First-principles data

## Na$_{2}$NbWO$_{5}$N [Pc]
r2SCAN results
remark: without LO-TO splitting
top optical phonon: 1080 cm-1

## YBr3(ClO2)2 [C2/m]
r²SCAN+rVV10 results
remark: without LO-TO splitting
top optical phonon: 896 cm-1

## Li$_{2}$SnO$_{2}$ [P2$_{1}$/m]
r²SCAN+rVV10 results
remark: without LO-TO splitting
top optical phonon: 799 cm-1

## NaGeP [P63mc]
r²SCAN+rVV10 results
remark: without LO-TO splitting
top optical phonon: 378 cm-1

## Si$_{2}$O(PO$_{4}$)$_{2}$ [P$\bar{1}$]
r2SCAN results
remark: without LO-TO splitting
top optical phonon: 1234 cm-1

## CsTl(IO$_{3}$)$_{2}$ [R3m]
r2SCAN results
remark: without LO-TO splitting
top optical phonon: 792 cm-1

## gallium fluoride (GaF$_{3}$) [R$\bar{3}$c]
r²SCAN+rVV10 results
remark: without LO-TO splitting
top optical phonon: 661 cm-1

## Na$_{2}$PdO$_{3}$ [C2/m]
r2SCAN results
remark: without LO-TO splitting
top optical phonon: 554 cm-1

## byströmite (magnesium antimonate)
r²SCAN+rVV10 results
remark: without LO-TO splitting
top optical phonon: 807 cm-1

## Cu$_{2}$ZnSiTe$_{4}$ [Pmn2$_{1}$]
r2SCAN results
remark: without LO-TO splitting
top optical phonon: 352 cm-1

## zirconium germanate (ZrGeO$_{4}$) [I4$_{1}$md]
r2SCAN results
remark: without LO-TO splitting
top optical phonon: 830 cm-1
measured: ZrGeO4 (I41/a): highest zone-centre phonon 802 cm⁻¹ (powder, Raman spectroscopy)

## CaAs$_{2}$O$_{6}$ [P$\bar{3}$1m]
r²SCAN+rVV10 results
remark: without LO-TO splitting
top optical phonon: 763 cm-1